Calculated properties

Tl-2201 (Tl-2201) [I4/mmm, no. 139] by DFT (LDA) => volume 15 Å³ per atom; vs lab value: Tl2Ba2CuO6 (Cmce): volume 15.87 Å³/atom (diffraction)
NbTi2VSi4 [Pmmm] by DFT-PBE => volume 15 Å³ per atom
NaCoO2 [P-3m1] by DFT-PBE => volume 10 Å³ per atom
LiInO2 [P4/mmm] by rev-vdW-DF2 => volume 10 Å³ per atom
orthorhombic ordered In0.75Al0.25P0.75As0.25 [Pmmm, no. 47] by DFT (LDA) => volume 20 Å³ per atom
rock-salt ZnO [Fm-3m] by PBEsol+D3(BJ) => volume 10 Å³ per atom; vs lab value: ZnO (P63mc): volume 11.90 Å³/atom (293 K, diffraction)
CoZr3Ni2Si3 [P3m1], -1% biaxial strain in the (0001) plane by DFT-PBE => volume 17 Å³ per atom
monoclinic ordered Hf0.25Zr0.25Ti0.5Si0.5Ge0.5 [Pm, no. 6] by MACE-MPA-0 (machine-learned potential) => volume 17 Å³ per atom
cubic ordered Mg0.5Cd0.5Ti2O4 [F-43m, no. 216] by MACE-MPA-0 (machine-learned potential) => volume 12 Å³ per atom
monoclinic Cd3STe2 [Cm, no. 8], at 2 GPa by PET-MAD-S 1.6+D3(BJ) (machine-learned potential) => volume 30 Å³ per atom
famatinite Cu3SbS4 [I-42m, no. 121] by DFT-r2SCAN => volume 19 Å³ per atom; vs lab value: volume 19.55 Å³/atom (diffraction)
ZnHgSSe [Pmm2], -3% biaxial strain in the (001) plane by Stillinger-Weber (force field) => volume 23 Å³ per atom
monoclinic ordered Li2Si0.5Ge0.5O3 [Cm, no. 8], -1.2% axial strain in the [001] direction by DFT-PBEsol => volume 10 Å³ per atom
L12 Ir3Hf by DFT-PBE => volume 16 Å³ per atom; vs lab value: volume 15.13 Å³/atom (diffraction)
Mn6Ga2CN [P4/mmm], -0.75% uniaxial strain along [001] by DFT-PBE => volume 11 Å³ per atom
cubic lanthanum titanium trioxide, at 4 GPa by DFT-PBEsol => volume 12 Å³ per atom; vs lab value: LaTiO3 (Pm-3m) at ambient pressure: volume 12.05 Å³/atom (diffraction)
AgGaSeTe [Cm], -0.8% uniaxial strain along [001] by DFT-r2SCAN => volume 23 Å³ per atom
rhombohedral Ni3Co3FeMn [R-3m, no. 166] by WC => volume 11 Å³ per atom
orthorhombic Ge2SiC [Pmm2, no. 25], at 12 GPa by GFN1-xTB (tight binding) => volume 16 Å³ per atom
orthorhombic NbTaCN [Amm2, no. 38], initial structure: Pm by PET-OMAD-S (machine-learned potential) => volume 11 Å³ per atom
rhombohedral SrCa2P2O8 [R-3m, no. 166], +2.4% axial strain in the [0001] direction by r2SCAN+rVV10 => volume 12 Å³ per atom
Hf4ZrTiSi2O16 [P-4m2] by PET-OMat-S (machine-learned potential) => volume 12 Å³ per atom
SnSi5C4Ge2 [P3m1], +1.5% biaxial strain in the (10-10) plane by PET-OMAD-S (machine-learned potential) => volume 15 Å³ per atom
monoclinic BAlN2 [Cm, no. 8] by RPBE => volume 8 Å³ per atom